DFT results

1. cubic barium titanium oxide [Pm$\bar{3}$m, no. 221]: GGA-PBE volume 13.1 Å³ per atom [measured: volume 12.86 Å³/atom (diffraction)]
2. HgZn4Se2STe2 [R3m]: Stillinger-Weber (force field) (remark: doubtful: the cell and its end members may not have kept one structure) energy of mixing from HgZn4Se3Te2 and HgZn4S3Te2 in the R3m structure 5.461 meV/atom
3. BaSr$_{2}$Sn$_{3}$O$_{9}$ [P$\bar{3}$m1, no. 164]: r²SCAN (remark: doubtful: it includes the strain energy of another functional's geometry) energy of mixing from BaSnO3 and SrSnO3 in the Pm-3m structure 2.191 meV/atom
4. NiCr2O4 [I41/amd], Sb substituting for Ni, 1 in 4: HSE net spin moment of the cell 19 μB, largest spin moment on one atom 2.922 μB
5. In$_{5}$GaPAs$_{5}$ [Cm, no. 8]: SevenNet-l3i5 (machine-learned potential) formation energy -0.25 eV per atom
6. PbGeS$_{2}$, two-dimensional crystal: DFT-LDA mean distance to the nearest neighbour 2.486 Å, height between the outermost atoms 3.193 Å, lattice constant a 5.579 Å, lattice constant b 5.592 Å, mean distance from Pb to its 5 nearest neighbours 2.801 Å, mean distance from Ge to its 5 nearest neighbours 2.695 Å
7. gallium(II) selenide (GaSe), two-dimensional crystal, with +2% equibiaxial strain applied in the sheet plane: GGA-PBE electron affinity 4.07 eV
8. MoReS$_{2}$Te$_{2}$ [Imm2, no. 44], substitutional As on the Te site (next to 2 Mo and 1 Re), 25% As substitution: GGA-PBEsol density of states within about 0.4 eV of the Fermi level 0.313 states/eV per atom